KBBr3 in P21/c by DFT (r2SCAN) → shear modulus 6 GPa, elastic modulus 15 GPa
MgSnP2 in I-42d by DFT (r2SCAN) → density ρ 3.40 g/cm^3, signed distance to the hull of all other phases (positive above) -10 meV/atom, E_coh 3.35 eV per atom
MgMnO3 in R-3 by r2SCAN+U → theoretical band gap 2.60 eV
MgTeF6 in R-3 by the RPA on the volume (on r2SCAN's orbitals) → V_0 (RPA) 14.34 Å³ per atom
MoAlGe in P3212 by DFT (r2SCAN) → bulk modulus 176 GPa
Li2In(HPO4)(PO4) in P21 by DFT (r2SCAN) → shear modulus 47 GPa, elastic modulus 121 GPa
Ca2CuNiN2 in Pmmm by DFT (r2SCAN) → density ρ 4.29 g/cm^3, signed distance to the hull of all other phases (positive above) 2 meV/atom, E_coh 4.42 eV per atom, density of states at the Fermi level 0.22 per eV per atom
cubic tin telluride(110) surface by r2SCAN+rVV10 → surface formation energy 0.41 J/m2
SrCa(CO3)2 in Pmc21 by DFT (r2SCAN) → shear modulus 34 GPa, elastic modulus 88 GPa
calcite-type indium borate by DFT (r2SCAN) → average volume per atom 10.5 Å³ per atom [measured: volume 10.36 Å³/atom (296 K, diffraction)]
CsCl-type DyAl by DFT (r2SCAN) → average volume per atom 23.0 Å³ per atom
HT-clinoenstatite magnesium metasilicate by DFT (r2SCAN) → density ρ 3.10 g/cm^3, signed distance to the hull of all other phases (positive above) 7 meV/atom, E_coh 6.04 eV per atom [measured: MgSiO3 (phase not stated): density 3.192 g/cm³ (298 K, monoclinic crystals)]
LaBi2O4Cl in P4/mmm by DFT (r2SCAN) → net magnetic moment μ 0.00 μB per atom
FeRh4Al5 in P4/mmm by PBEsol+DMFT at 600 K with a fixed double counting → magnetic-ion character at the poorer band edge in DMFT, set to 0 if gapless or if a wide band determines the gap 0.00 %
InMo3Se3 in P63/m by DFT (r2SCAN) → average volume per atom 22.8 Å³ per atom
LaPd2Ga3 in P6/mmm, compare: mixture by BEEF-vdW → formation energy calculated with the BEEF-vdW functional -0.727 eV per atom, BEEF-vdW ensemble spread in E_form 0.092 eV per atom, spread in the energy relative to the mixture of competing phases 28 meV/atom, fraction of the ensemble in which it is lower in energy than the mixture of competing phases 29 %
Ag2HgGeSe2S2 in C2 by r2SCAN+rVV10 → net magnetic moment μ 0.00 μB per atom
Mn2FeAl3 in P4/mmm by DFT (r2SCAN) → bulk modulus 120 GPa
Cu2MnSn in Fm-3m by DFT (PBEsol) → shear modulus 25 GPa, elastic modulus 70 GPa
zincblende magnesium telluride by DFT (r2SCAN) → average volume per atom 33.8 Å³ per atom [measured: MgTe (P63mc): volume 32.42 Å³/atom (diffraction)]
RbPb2F5 in Immm by r2SCAN+rVV10 → net magnetic moment μ 0.00 μB per atom
Ti2AuN in P63/mmc by the RPA on formation and cohesion (on r2SCAN's orbitals) → RPA cohesive energy 5.40 eV per atom
DyFe4Al8 in I4/mmm, double counting: fixed, kelvin: 600 by r2SCAN+DMFT at 600 K with a fixed double counting (remark: 4f levels left out) → magnetic-ion character at the poorer band edge in DMFT, set to 0 if gapless or if a wide band determines the gap 0.00 %
Ta3Mn7FeAl(10-10) surface in P3m1 by DFT (r2SCAN) → surface formation energy 2.28 J/m2